DFT results

r2SCAN+rVV10 run on rubidium lanthanum cerium selenide (Rb4La3CeSe8) [R-3m, No. 166], evaluated at temperature T = 300 K finished: κ_L,a = 3.5 W/(m K), lattice thermal conductivity along [010] = 3.5 W/(m K), lattice thermal conductivity κ_l in the c direction = 2.0 W/(m K)
r²SCAN run on AgZn2BO4 [I-42m, No. 121] finished: ε_∞ = 4.31, ionic part of the relative permittivity = 5.94, refractive index n = 2.08, linear birefringence = 0.052, reflectance in the transparent region below the gap = 0.122, α_e = 10.4 Å³ per formula unit
r2SCAN+rVV10 run on InSiS3 [P-31m, No. 162], evaluated at temperature T = 300 K finished: median v_g of heat-carrying phonons along the κ_max direction = 2.9 km/s, median relaxation time τ of the heat carriers in the direction of maximum thermal conductivity = 23 ps
r²SCAN run on xenotime erbium(III) phosphate finished: ε_∞ = 3.12, ionic part of the relative permittivity = 5.33, refractive index n = 1.77, linear birefringence = 0.095, reflectance in the transparent region below the gap = 0.077, α_e = 6.89 Å³ per formula unit [expt.: refractive index = 1.852 (at 589 nm, along c)]
r2SCAN+rVV10 run on AsTeCl [P3m1, No. 156] finished: c_v at 298 K = 0.304 kJ/(kg K)
r2SCAN+U and HSE06 run on MnScInF6 [P312] (remark: signs depend on the cell's orientation) finished: e14 coefficient = -0.05 C/m2, e22 coefficient = 0.17 C/m2
r2SCAN+rVV10 run on copper indium aluminum telluride (Cu2InAlTe4) [I-42m, No. 121], evaluated at temperature T = 300 K finished: κ_L,a = 9.6 W/(m K), lattice thermal conductivity along [010] = 9.6 W/(m K), lattice thermal conductivity κ_l in the c direction = 7.6 W/(m K)
PBEsol+SOC run on calcium platinum phosphide (Ca2Pt4P3) [I-4m2, No. 119] finished: unscreened plasma energy ħω_pl = 2.7 eV, Fermi velocity v_F (rms) = 0.27 ×10⁶ m/s, logarithmic average phonon frequency ω_log = 3.1 meV, Allen–Dynes root-mean-square phonon frequency ω_2 = 7.8 meV, electron-phonon coupling constant λ times mean square phonon energy = 260 meV², phonon energy at 50% of the integrated e-ph coupling strength λ = 2.6 meV
r²SCAN run on monostrontium ruthenate [R-3c, No. 167] finished: volume per atom = 12.1 Å³ per atom [expt.: SrRuO3 (Pnma): volume = 12.08 Å³/atom (diffraction)]
r²SCAN run on monocalcium gallate [Ama2, No. 40] finished: theoretical smallest direct gap = 3.25 eV
r²SCAN run on nickel monophosphide [Pbca, No. 61] finished: ΔE_f = -0.47 eV atom⁻¹
r²SCAN run on yttrium monoaluminate [R-3c, No. 167] finished: nearest-neighbour Al–O distance = 1.89 Å, nearest-neighbour Y–O distance = 2.24 Å
r²SCAN run on Cs2Co3S4 [Ibam] finished: ΔE_f = -0.85 eV atom⁻¹
r²SCAN run on BaAu2SiSe3S [P1, No. 1] (remark: signs depend on the cell's orientation) finished: d12 coefficient for second-harmonic generation = 11.4 pm/V, d13 coefficient for second-harmonic generation = -9.73 pm/V, d16 coefficient for second-harmonic generation = 3.92 pm/V, d32 coefficient for second-harmonic generation = 3.79 pm/V, d33 coefficient for second-harmonic generation = -2.44 pm/V, d23 coefficient for second-harmonic generation = 1.57 pm/V
r²SCAN run on MgAlON [Pca21, No. 29] finished: ε_∞ = 3.49, ionic part of the relative permittivity = 3.57, refractive index n = 1.87, linear birefringence = 0.067, reflectance in the transparent region below the gap = 0.092, α_e = 4.81 Å³ per formula unit
r2SCAN+rVV10 run on strontium aluminum arsenide (Sr3Al2As4) [C2/c, No. 15], evaluated at temperature T = 300 K finished: phonon frequency at 50% of cumulative κ_lat (grain size 100 nm) = 50 cm⁻¹, phonon frequency at 90% of cumulative κ_lat (grain size 100 nm) = 139 cm⁻¹
r²SCAN run on strontium magnesium tin oxide (Sr2MgSnO5) [Cmc21, No. 36] (remark: signs depend on the cell's orientation) finished: e15 coefficient = 0.15 C/m2, e24 coefficient = 0.12 C/m2, e31 coefficient = 0.29 C/m2, e32 coefficient = 0.48 C/m2, e33 coefficient = 1.20 C/m2
r2SCAN+SOC run on silver indium aluminum selenide (Ag3InAl2Se6) [I-4, No. 82] (remark: The undoped crystal's own electrons and holes change the coefficient by 10 μV/K or more up to 10¹⁸ per cm³ at 900 K, and the second set's often at heavier doping and lower temperature too. Those values hang on the gap, and on giving electrons and holes the same relaxation time. r2SCAN usually makes a gap too narrow. HSE06 gives these bands a gap of 1.75 eV) finished: 900 K conductivity-to-relaxation-time ratio (undoped) = 0.0036 ×10¹⁸ per Ω m s
r2SCAN and r2SCAN+rVV10 run on AgBiP2S6 [P-1, No. 2] finished: ε_∞ = 7.57, ionic part of the relative permittivity = 16.9, refractive index n = 2.75, linear birefringence = 0.372, reflectance in the transparent region below the gap = 0.218, α_e = 35.9 Å³ per formula unit
r²SCAN run on corundum-type gallia, evaluated at temperature T = 300 K finished: phonon frequency below which 50% of the heat is carried = 87 cm⁻¹, phonon frequency below which 90% of the heat is carried = 237 cm⁻¹
HSE06+SOC run on zinc indium aluminum oxide (ZnInAlO4) [Cmcm, No. 63], hole transport finished: maximum S²σ/τ at 300 K = 11 ×10¹⁰ W/(m K² s), maximum S²σ/τ at 600 K = 31 ×10¹⁰ W/(m K² s), maximum S²σ/τ at 900 K = 48 ×10¹⁰ W/(m K² s)
r²SCAN run on yttrium dodecaboride [Fm-3m, No. 225], evaluated at temperature T = 600 K finished: phonon frequency below which 50% of the heat is carried = 232 cm⁻¹, phonon frequency below which 90% of the heat is carried = 574 cm⁻¹
r2SCAN+rVV10 and r2SCAN run on ScSb3Te6 [R-3m, No. 166] finished: hole Fröhlich parameter α_h = 0.573, binding energy of the hole polaron = 9.0 meV, polaron mass for holes = 0.51 m0, mean longitudinal optical phonon energy = 16 meV
HSE06+SOC run on dicalcium germanate [Fddd, No. 70], hole transport finished: thermoelectric power at 600 K and a carrier density of 1e+18 cm⁻³ = 757 μV/K, thermoelectric power at 600 K and a carrier density of 1e+19 cm⁻³ = 559 μV/K, thermoelectric power at 600 K and a carrier density of 1e+20 cm⁻³ = 362 μV/K, thermoelectric power at 600 K and a carrier density of 1e+21 cm⁻³ = 175 μV/K